Crystal	Symmetry	Case	Functional	Remark	Result	experiment
C3V2Zr2	C2/m, monoclinic	-	r2SCAN	-	volume per atom 12.4 Å³/atom	-
La12Ni16Sb3Sn29Sr4(001) surface	Cmm2, orthorhombic	slab: large	learned potential, on a structure that it relaxed and DFT didn't	-	machine-learning force field (MLFF) adsorption energy ΔE_ads of H at a geometry relaxed only with the MLFF -0.07 eV; E_ads of CO (MLIP energy and geometry, no DFT relaxation) -0.33 eV; MLIP-predicted ΔE_H* − ΔE_CO* on a structure relaxed with the MLIP only 0.27 eV	-
IrPt6Si4Zn	P-43m, cubic	-	OFR2	-	volume per atom 15.2 Å³/atom	-
nickel germanide(201) surface	P213, cubic	spin polarization neglected	r2SCAN	perhaps lowered by a distortion	surface formation energy 0.59 J/m²	-
R-niobium(V) oxide	C2/m, monoclinic	-	r2SCAN+rVV10	-	modulus of rigidity 55 GPa; Young's modulus 149 GPa	Nb2O5 (P2/m): shear modulus = 58.5 GPa (polycrystal, 295 K, sonic resonance); Nb2O5 (phase not stated): Young's modulus = 150 GPa (ceramic, 293 K, hot pressed, approximate)
NaBiS2	P41212	neutral Bi vacancy, Bi-rich	r2SCAN+rVV10	-	formation energy 3.46 eV	-
U4CN3	R-3m	-	r2SCAN	-	volume per atom 15.1 Å³/atom	-
PtRe	Pmma, orthorhombic	-	r2SCAN	-	E_f -0.07 eV/atom	-
Al2Ni4O25Ti9	P21/m, monoclinic	-	r2SCAN	-	magnetic moment 0.00 μB/atom	-
In3Ni6RbSb2	P-3m1, trigonal	-	PBEsol	-	magnetic moment 0.00 μB/atom	-
vasilite (Pd16S7)	-	-	r2SCAN	-	ρ 8.72 g/cc; E_coh 3.92 eV/atom; density of states at the Fermi level 0.587 per eV per atom	-
Rb3S32Ta3W13	P-6, hexagonal	-	r2SCAN	-	K_0 35 GPa	-
pyrite-type magnesium peroxide	-	-	HSE06	-	calculated VBM–CBM gap 6.38 eV	MgO2 (Pa-3): optical gap = 4.41 eV (nanostructure, UV-Vis absorption)
BeCd2Te4Zn	Pc, monoclinic	-	PBEsol	-	ρ 5.79 g/cc; E_hull (compound itself excluded from the hull) 13 meV/atom	-
Ag4AsHg4O16V3	P2, monoclinic	-	r2SCAN	-	volume per atom 14.5 Å³/atom	-
Sr2Ga2O5	Ima2	-	r2SCAN	-	modulus of rigidity 58 GPa; Young's modulus 151 GPa	-
Zn3Be8GaTe12	P1	-	r2SCAN	-	energy separation between the highest and second-highest valence bands at the VBM k-point 1.04 eV; minimum splitting between the top two valence bands near the VBM 0.81 eV; absolute VBM offset between spin channels 0.00 eV	-
Mg8Hg4Ti8O11	R-3m	-	r2SCAN	the magnetic order is undecided	largest site-resolved magnetic moment 0.45 μB; net magnetization 0.04 T; magnitude of the spin polarization at the Fermi level 21 %; energy gain of the FM state over the most stable alternative spin configuration 0.0 meV per magnetic atom	-
PdSnTh(100) surface	F-43m, cubic	-	r2SCAN	may be polar	surface formation energy 1.26 J/m²	-
As2BeSi	Pmc21, orthorhombic	-	r2SCAN	-	modulus of rigidity 63 GPa; Young's modulus 152 GPa	-
GePtSc(210) surface	Pnma, orthorhombic	-	r2SCAN	-	workfunction 3.91 eV	-
wurtz-stannite CdCu2Se4Si	-	-	an optimally tuned hybrid with spin-orbit coupling	-	calculated VBM–CBM gap 1.73 eV	-
GaPt2Se6	C2/m, monoclinic	-	r2SCAN+D4	-	modulus of rigidity 28 GPa; Young's modulus 71 GPa	-
Ga6SbIO14F2	C2/m	-	r2SCAN	-	magnetic moment 0.00 μB/atom	-